## W2V3C5 [I-4m2]
PET-MAD-S 1.6 (machine-learned potential) results
Voigt–Reuss–Hill shear modulus: 56.41 GPa
E_VRH: 156.1 GPa
stiffness matrix element C11: 292.3 GPa
stiffness matrix element C12: 178.8 GPa
stiffness matrix element C13: 192.8 GPa
stiffness matrix element C33: 301.6 GPa

## scrutinyite-type SnO2
r2SCAN results
Voigt–Reuss–Hill shear modulus: 91.47 GPa
E_VRH: 238.1 GPa
VRH Poisson's ratio: 0.302
aggregate compressional wave velocity VP: 6.768 km s⁻¹
transverse elastic wave velocity in the polycrystal: 3.607 km s⁻¹
expt.: SnO2 (P42/mnm): shear modulus = 101.7 GPa, Young's modulus = 236 GPa (298 K), Poisson's ratio = 0.29 (298 K), transverse speed of sound = 3.81 km/s; SnO2 (rutile, P42/mnm): longitudinal speed of sound = 7.02 km/s

## MnCoPd6 [P4/mmm, No. 123]
MACE-MPA-0 (machine-learned potential) results
Voigt–Reuss–Hill shear modulus: 61.41 GPa
E_VRH: 161.9 GPa
stiffness matrix element C11: 197.6 GPa
stiffness matrix element C12: 126.8 GPa
stiffness matrix element C13: 124.1 GPa
stiffness matrix element C33: 192.8 GPa

## ordered Ge0.9Si0.1 [R3m, No. 160]
MACE-MPA-0 (machine-learned potential) results
Voigt–Reuss–Hill shear modulus: 43.20 GPa
E_VRH: 108.7 GPa
stiffness matrix element C11: 140.0 GPa
stiffness matrix element C12: 46.31 GPa
stiffness matrix element C13: 38.09 GPa
stiffness matrix element C33: 148.2 GPa

## AuNiBi2 [P-3m1, No. 164]
MACE-MPA-0 (machine-learned potential) results
Voigt–Reuss–Hill shear modulus: 26.72 GPa
E_VRH: 71.71 GPa
stiffness matrix element C11: 112.6 GPa
stiffness matrix element C12: 64.31 GPa
stiffness matrix element C13: 52.74 GPa
stiffness matrix element C33: 115.4 GPa

## wurtzite Si0.5Ge0.5 [P6_3mc, No. 186]
GFN1-xTB (tight binding) results
Voigt–Reuss–Hill shear modulus: 38.04 GPa
E_VRH: 97.74 GPa
relative energy vs. the P3m1 polymorph: 23.59 meV atom⁻¹
VRH Poisson's ratio: 0.285
Vickers hardness (empirical model): 5.744 GPa

## InAlO3 [R3c, No. 161]
LDA results
Voigt–Reuss–Hill shear modulus: 108.0 GPa
E_VRH: 271.3 GPa
stiffness matrix element C11: 394.4 GPa
stiffness matrix element C12: 160.0 GPa
stiffness matrix element C13: 91.95 GPa

## Pb5C3Ge2 [Imm2, No. 44]
PET-OMat-S (machine-learned potential) results
Voigt–Reuss–Hill shear modulus: 25.70 GPa
E_VRH: 66.48 GPa
VRH Poisson's ratio: 0.293
aggregate compressional wave velocity VP: 3.242 km s⁻¹
transverse elastic wave velocity in the polycrystal: 1.752 km s⁻¹
θD^el: 201.4 K

## TiSiO4 [Cmmm, No. 65]
SevenNet-l3i5 (machine-learned potential) results
Voigt–Reuss–Hill shear modulus: 134.2 GPa
E_VRH: 335.2 GPa
VRH Poisson's ratio: 0.249
aggregate compressional wave velocity VP: 9.834 km s⁻¹
transverse elastic wave velocity in the polycrystal: 5.687 km s⁻¹
θD^el: 892.6 K

## Ta3Al [Pm-3n, No. 223]
PET-OMAD-S (machine-learned potential) results
Voigt–Reuss–Hill shear modulus: 65.65 GPa
E_VRH: 174.3 GPa
stiffness matrix element C11: 308.4 GPa
stiffness matrix element C12: 98.56 GPa
stiffness matrix element C44: 47.52 GPa
VRH Poisson's ratio: 0.328

## YGa2InN4 [P2/m, No. 10]
r2SCAN results
Voigt–Reuss–Hill shear modulus: 76.45 GPa
E_VRH: 201.9 GPa
VRH Poisson's ratio: 0.321
aggregate compressional wave velocity VP: 6.345 km s⁻¹
transverse elastic wave velocity in the polycrystal: 3.260 km s⁻¹

## ScPb2TaO6 [Amm2, No. 38]
SevenNet-l3i5 (machine-learned potential) results
Voigt–Reuss–Hill shear modulus: 41.33 GPa
E_VRH: 109.0 GPa
VRH Poisson's ratio: 0.319
aggregate compressional wave velocity VP: 4.252 km s⁻¹
transverse elastic wave velocity in the polycrystal: 2.193 km s⁻¹
θD^el: 301.7 K

## LuGaAl2O6 [R3, No. 146]
MACE-MPA-0+D3(BJ) (machine-learned potential) results
Voigt–Reuss–Hill shear modulus: 95.38 GPa
E_VRH: 246.9 GPa
stiffness matrix element C11: 359.3 GPa
stiffness matrix element C12: 164.9 GPa
stiffness matrix element C13: 114.5 GPa
stiffness matrix element C33: 310.7 GPa

## ordered AlP0.75As0.25 [Amm2, No. 38]
LDA results
Voigt–Reuss–Hill shear modulus: 47.60 GPa
E_VRH: 120.3 GPa
VRH Poisson's ratio: 0.264
Vickers hardness (empirical model): 7.187 GPa
aggregate compressional wave velocity VP: 7.300 km s⁻¹

## MgFeF4 [Cmmm]
PET-OMat-S (machine-learned potential) results
Voigt–Reuss–Hill shear modulus: 38.35 GPa
E_VRH: 101.0 GPa

## Zn2SnSiO6 [R3, No. 146]
rigid-ion Morse (force field) results
Voigt–Reuss–Hill shear modulus: 67.78 GPa
E_VRH: 178.1 GPa
stiffness matrix element C11: 325.6 GPa
stiffness matrix element C12: 140.6 GPa
stiffness matrix element C13: 67.84 GPa
stiffness matrix element C33: 255.9 GPa

## ordered TiSi0.5Ge0.5 [P2/m, No. 10]
PET-OMAD-S (machine-learned potential) results
Voigt–Reuss–Hill shear modulus: 40.04 GPa
E_VRH: 108.6 GPa

## BN [P-6m2, No. 187]
r2SCAN+rVV10 results
Voigt–Reuss–Hill shear modulus: 102.7 GPa
E_VRH: 250.4 GPa
stiffness matrix element C11: 934.7 GPa
stiffness matrix element C12: 207.7 GPa
stiffness matrix element C13: -1.16 GPa
expt.: BN (hexagonal, P63/mmc): Young's modulus = 85.22 GPa (ceramic, 297 K, hot-pressed, 97% BN, parallel to molding pressure); BN (zincblende, F-43m): shear modulus = 410 GPa (ceramic, resonance ultrasound spectroscopy with micromechanics correction)

## quaternary Heusler CrFeCoGa [F-43m, No. 216]
PET-OMat-S (machine-learned potential) results
Voigt–Reuss–Hill shear modulus: 33.25 GPa
E_VRH: 91.62 GPa
stiffness matrix element C11: 126.2 GPa
stiffness matrix element C12: 124.0 GPa
stiffness matrix element C44: 105.7 GPa
VRH Poisson's ratio: 0.378

## SrPbNb2O6 [P4/mmm, No. 123]
SevenNet-l3i5 (machine-learned potential) results
Voigt–Reuss–Hill shear modulus: 63.86 GPa
E_VRH: 169.3 GPa
stiffness matrix element C11: 319.2 GPa
stiffness matrix element C12: 87.36 GPa
stiffness matrix element C13: 84.16 GPa
stiffness matrix element C33: 304.1 GPa

## Co2Ni2GeSi [P-6m2, No. 187]
MACE-MPA-0 (machine-learned potential) results
Voigt–Reuss–Hill shear modulus: 60.57 GPa
E_VRH: 165.7 GPa
stiffness matrix element C11: 309.4 GPa
stiffness matrix element C12: 221.1 GPa
stiffness matrix element C13: 117.7 GPa
stiffness matrix element C33: 349.9 GPa

## Sr2WMoO6 [Fm-3m, No. 225]
PET-OMat-S (machine-learned potential) results
Voigt–Reuss–Hill shear modulus: 51.51 GPa
E_VRH: 138.4 GPa
stiffness matrix element C11: 225.6 GPa
stiffness matrix element C12: 108.1 GPa
stiffness matrix element C44: 47.19 GPa
VRH Poisson's ratio: 0.343

## TaVN2 [Imm2]
MACE-MPA-0 (machine-learned potential) results
Voigt–Reuss–Hill shear modulus: 122.8 GPa
E_VRH: 326.1 GPa
VRH Poisson's ratio: 0.328
aggregate compressional wave velocity VP: 6.652 km s⁻¹
transverse elastic wave velocity in the polycrystal: 3.368 km s⁻¹
θD^el: 522.3 K

## cubic AlSb
LDA results
Voigt–Reuss–Hill shear modulus: 32.23 GPa
E_VRH: 81.24 GPa
relative energy vs. the I-4m2 polymorph: -245.5 meV atom⁻¹
expt.: shear modulus = 31.9 GPa, Young's modulus = 83 GPa (polycrystal, 298 K)